Calculations on KSrRhF6 [P312] with AM05 yield a calculated smallest direct gap of 1.888 eV.
With r2SCAN meta-GGA, we obtain for Ca3VO4 [P2/c] (remark: without LO-TO splitting) a highest-frequency Γ mode without LO–TO splitting of 507 cm-1.
With PET-MAD-S 1.6 (machine-learned potential), we obtain for Ir3Al5 [P2/m] an atomic volume of 15.6 Å³ per atom.
With HSE06 hybrid DFT, we obtain for ZnInAlS4 [I-4] (on the lattice of ZnGaAlS4) a calculated smallest direct gap of 3.502 eV.
Calculations on Zr2N2O [I4/mmm] (-0.8% biaxial strain in the (001) plane) with SevenNet-l3i5 (machine-learned potential) yield an atomic volume of 18.2 Å³ per atom.
Calculations on SrLa2Se2F4 [I4/mmm] (on the lattice of SrLa2S2F4) with r2SCAN meta-GGA yield a lowest zone-center optical phonon frequency (negative if imaginary) of 71.08 cm-1.
With WC, we obtain for Zr4InGeN2 [P-6m2] an atomic volume of 16.4 Å³ per atom.
Calculations on moganite (SiO2) [C2/c] (-1.5% biaxial strain in the (100) plane) with HSE06 hybrid DFT yield an atomic volume of 13.1 Å³ per atom. Measurements on unstrained SiO2 (C2/c) find a volume of 12.67 Å³/atom (298 K, diffraction).
With HSE06 hybrid DFT, we obtain for Mg4SSeTe2 [Cm] an average Mg-site bond length (4 nearest neighbors) of 2.661 angstrom.
Calculations on HgAlTlSnBr4 [Cm] with WC yield a calculated smallest direct gap of 1.137 eV.
Calculations on ScGaN2 [R-3m] (+1.6% uniaxial strain along [11-20]) with MACE-MPA-0 (machine-learned potential) yield an atomic volume of 10.6 Å³ per atom.
With HSE06 hybrid DFT, we obtain for Ir4Pt2NiRhAl4 [I4mm] a calculated E_gap of 0.00 eV.
With DFT (PBEsol), we obtain for MgCdSeTe [R3m] (at 3 GPa) an atomic volume of 28.5 Å³ per atom.
Calculations on Heusler HfPd2Al [Fm-3m] with PET-OMAD-S (machine-learned potential) yield a ΔHf of -0.83 eV atom⁻¹.
Calculations on BaCaZn2In2 [P-3m1] with DFT (PBEsol) yield a bulk modulus B of 42 GPa.
With PET-MAD-S 1.6 (machine-learned potential), we obtain for Ta2WMo [Fm-3m] a ΔHf of -0.13 eV atom⁻¹.
With r2SCAN meta-GGA, we obtain for MoNi2Ga [P4/mmm] (on the lattice of MoNi2Al) a density of states N(E) averaged over approximately EF ± 0.2 eV of 0.834 states/eV per atom, a polarization-averaged intraband plasma energy of 5.880 eV, a bare in-plane plasma frequency ωp,ab of 6.190 eV, an intraband plasma energy for polarisation parallel to the c axis of 5.204 eV, a (ρλ)_avg over directions of 6.966 10⁻¹⁶ Ω m² and a bulk resistivity × MFP, basal plane of 6.109 10⁻¹⁶ Ω m².
With PET-MAD-S 1.6 (machine-learned potential), we obtain for Li4SrSb2 [R-3m] a bulk modulus B of 30 GPa.
With r2SCAN meta-GGA, we obtain for Ac2NTeI [C2/m] a calculated E_gap of 1.14 eV.
With DFT (PBEsol), we obtain for Cs3RbAu2P2 [Pm] (remark: doubtful) an εs of 15.3.
With MACE-MPA-0 (machine-learned potential), we obtain for Pb2AlTaO6 [R-3] an atomic volume of 12.5 Å³ per atom.
With PET-OMAD-S (machine-learned potential), we obtain for AgCuAl2S4 [I-4] (remark: without LO-TO splitting) a highest-frequency Γ mode without LO–TO splitting of 442 cm-1.
With HSE06 hybrid DFT, we obtain for LiCa2AgBr6 [R3] (+1.5% uniaxial strain along [1-100]) an atomic volume of 29.5 Å³ per atom.
Calculations on AgAl2B6 [P6/mmm] with DFT (PBEsol) yield a lowest zone-center optical phonon frequency (negative if imaginary) of 127.5 cm-1, an e-ph resistivity at 300 K (I ∥ ab) of 17.18 μΩ·cm, an e-ph resistivity at 300 K (I ∥ c) of 9.202 μΩ·cm, an electron-phonon coupling constant λ of 0.599 and an electron mean free path at 300 K of 10.36 nm.
With HSE06 hybrid DFT, we obtain for V2S3 [R-3c] a ΔHf of -0.98 eV atom⁻¹.
With DFT (PBEsol), we obtain for ScCo2Pb [Fm-3m] an elastic stiffness constant C12 of 108.4 GPa, an elastic stiffness constant C44 of 82.48 GPa, a highest spin magnetic moment among all atomic sites of 0.664 μB, an isotropic Poisson ratio (VRH) of 0.293, a polycrystalline longitudinal sound velocity of 4.782 km s⁻¹ and a speed of sound (shear waves, polycrystal) of 2.586 km s⁻¹.
With HSE06 hybrid DFT, we obtain for KMg4Sb3 [R-3m] (+1% biaxial strain in the (0001) plane) a calculated E_gap of 1.17 eV.
With DFT (PBEsol), we obtain for Li3TaS4 [P-43m] a mh* (harmonic average over directions) of 1.970 m_0, a G_VRH of 6.57 GPa, an E_Hill of 16.56 GPa, an elastic stiffness constant C11 of 31.81 GPa and an elastic stiffness constant C12 of 1.38 GPa.
With DFT (PBEsol), we obtain for Cs2LiTlCl6 [Fm-3m] an εs of 14.0.
With r2SCAN meta-GGA, we obtain for Y6CoO12 [R-3] a calculated E_gap of 0.00 eV.
With PBEsol+D3(BJ), we obtain for KBaGaO3 [C2/m] a me* of 0.47 m_0.
Calculations on ZnSnO3 [Amm2] with DFT (PBEsol) yield an atomic volume of 16.6 Å³ per atom.